Ni4Pd3 (R-3m), FM | PBE | average volume per atom 13.0 Å3/atom
WSi3O8 (C2) | HSE06@PBE | calculated smallest direct gap 2.819 eV
SnSi4C2Ge3 (Cm), (001) biaxial strain, ε∥ = +2%, ε⊥ = 0 | PBEsol | calculated E_gap 0.00 eV
Zn2MgO3 (P63mc) | PW91 | calculated E_gap 1.49 eV; vs expt.: Zn2MgO3 (alloy, P63mc): band gap = 3.99 eV (film, optical transmission)
NbInO2Te2 (P21), -1% [001] uniaxial strain | PBEsol | total energy per atom referenced to zero strain 0.590 meV atom⁻¹ | uniaxial tensile stress (negative in compression) -0.754 GPa
Co8TbAs2P3 (Pmmn) | PBE | ΔEf -0.57 eV atom⁻¹
WHfCSi (R3m) | rSCAN | average DOS within approximately ±0.2 eV of the Fermi level 0.354 states/eV per atom | average electron speed at the Fermi level 4.072 10⁵ m/s
SnSi3C2Ge2 (Pm) | SevenNet-0 (machine-learned potential) | ΘD (elastic) 368.9 K
Bi3SbTe6, nanosheet, +1.6% equibiaxial in-plane strain | HSE06@PBE | calculated E_gap 1.10 eV
AlBaSiH (P3m1), under biaxial strain of -1% in the (0001) plane | GW (G0W0 from PBE) | calculated smallest direct gap 1.577 eV
cubic perovskite calcium stannate | PBE+D3(BJ) | calculated E_gap 2.22 eV; vs expt.: CaSnO3 (orthorhombic perovskite, Pnma): band gap = 4.4 eV
Al2Cu3Ni3 (R-3m) | PBEsol (remark: doubtful: it includes the strain energy of another functional's geometry) | ΔEf -0.29 eV atom⁻¹
rock-salt scandium arsenide | PBE | ΔEf -1.38 eV atom⁻¹; vs expt.: formation enthalpy = -272.7 kJ/mol, or -1.413 eV/atom (NaCl type, 298 K)
ZrCrN2 (P4/mmm) | PBE | lowest optical phonon frequency at Γ (imaginary shown as negative) 162.5 1/cm
TiWS3Se (P3m1) | r2SCAN | average DOS within approximately ±0.2 eV of the Fermi level 0.261 states/eV per atom
ZrCu (Cm), under biaxial strain of +1.5% in the (001) plane | PBE | average DOS within approximately ±0.2 eV of the Fermi level 1.043 states/eV per atom | total energy per atom referenced to zero strain 2.649 meV atom⁻¹ | mean in-plane stress (negative in compression) 1.867 GPa
niobium pentoxide (Nb2O5) (Cmmm), uniaxial [001] strain of +2%, laterally clamped | PBEsol | hole effective mass mh* harmonically averaged over directions 2.082 m_0 | total energy per atom referenced to zero strain 10.60 meV atom⁻¹ | uniaxial tensile stress (negative in compression) 12.11 GPa
Al2Ga2InSb5 (Imm2) | PBE (remark: doubtful: the gap is so narrow that the bands may be crossed or inverted) | calculated E_gap 0.12 eV
Cs6OI4 (R-3c) | MACE-MPA-0 (machine-learned potential) | average volume per atom 51.5 Å3/atom
hafnium titanate (HfTiO4) (Pmmn), P = 20 GPa | PBE | a-axis length 3.409 Å | unit cell dimension b 3.437 Å | cell parameter along the c axis 9.942 Å | ρ_calc 8.280 g/cm³ | mean nearest-neighbor separation 1.970 Å | shortest Ti nearest-neighbour distance 1.934 Å; vs expt.: HfTiO4 (Pbcn) at ambient pressure: density = 7.21 g/cm³
GeSiO4 (P-421m), under biaxial strain of +1.2% in the (001) plane | PBEsol | a-axis length 4.357 Å | cell parameter along the c axis 5.544 Å | ρ_calc 5.198 g/cm³ | mean nearest-neighbor separation 1.793 Å | shortest Ge nearest-neighbour distance 1.875 Å | distance from Ge to its farthest first-shell neighbor 1.919 Å
ScGaAlN3 (I4mm) | MS2 | hole effective mass mh* harmonically averaged over directions 0.357 m_0
Ru2GeSi (Fm-3m) | rev-vdW-DF2 | average DOS within approximately ±0.2 eV of the Fermi level 0.183 states/eV per atom | average electron speed at the Fermi level 8.420 10⁵ m/s
Mo2SSe3 (P-3m1), ordered, space group P-3m1, 5% unlike pairs | PBE+D3(BJ) | calculated E_gap 0.42 eV
WC (P63mc) | SCAN (remark: doubtful) | average electron speed at the Fermi level 3.576 10⁵ m/s
Cu2AgAl (P2/m) | EAM (force field) | average volume per atom 14.7 Å3/atom
SiCO4 (P2), +3% biaxial strain in the (001) plane | SevenNet-0 (machine-learned potential) | total energy per atom referenced to zero strain 9.533 meV atom⁻¹ | mean in-plane stress (negative in compression) 4.971 GPa
AuCuSn2 (P-3m1), +0.75% uniaxial strain along [1-100] | revPBE+D3(BJ) | average volume per atom 20.1 Å3/atom
ZnCoCs6Cl10 (I-42m), -1.6% [110] uniaxial strain | PBEsol | average Poisson strain 0.404 %
lead iodide (PbI2), nanosheet | PBE | a-axis length 4.666 Å | mean nearest-neighbor separation 3.275 Å | height difference Δz between the highest and lowest atoms 3.724 Å
SnPdAgAu (P3m1) | PET-OMat-S (machine-learned potential) | ΔEf 0.03 eV atom⁻¹
HfPtNi2Si4 (Pm) | TPSS (remark: doubtful: it includes the strain energy of another functional's geometry) | ΔEf -0.45 eV atom⁻¹